DFT results

HSE06 hybrid DFT predicts that trigonal ordered Ge0.5Si0.5O2 in P321, no. 150 has a theoretical bandgap of 5.6 eV.
HSE06 hybrid DFT gives the (11-20) surface of Li4SSe in R-3m (4.2 Å film) a theoretical bandgap of 4.1 eV.
DFT (PBEsol) gives anti-K2NiF4-type Bi2Ca4O a theoretical bandgap of 0.7 eV.
revPBE+D3 gives zinc-blende SZn(110) in F-43m, no. 216 (5.8 Å thick layer) a theoretical bandgap of 2.5 eV. In the lab, bulk SZn (zincblende, F-43m) shows a band gap of 3.8 eV (direct).
HSE06@PBE gives Ge2SSe in Pmc21 a theoretical bandgap of 1.5 eV. In experiments on Ge2SSe (alloy, Pnma), the band gap is 1.28 eV (optical absorption).
optB88-vdW gives a (11-20)-oriented slab of Al2CaSi2 (approximately 8 Å thick, with Y on the outermost Ca sites) a theoretical bandgap of 0.0 eV.
LAK predicts that cubic HK in Fm-3m, no. 225 has a theoretical bandgap of 3.9 eV.
HSE06@PBE predicts that rhombohedral BaIPSr(11-20) in R3m, no. 160 (4.6 Å thick layer) has a theoretical bandgap of 2.0 eV.
HSEsol gives monoclinic CaCoO6Si2 in C2/c, no. 15 a theoretical bandgap of 4.2 eV.
DFT (PBE) predicts that the (11-20) surface of InGaNAs in P3m1 (5.6 Å film) has a theoretical bandgap of 0.2 eV.
HSE06@PBE gives a free-standing 2D crystal of Al5GaSe4Te2 a theoretical bandgap of 2.5 eV.
DFT (PBE) predicts that LiAgBe2P2 in P4mm (remark: doubtful: the gap is so narrow that the bands may be crossed or inverted) has a theoretical bandgap of 0.1 eV.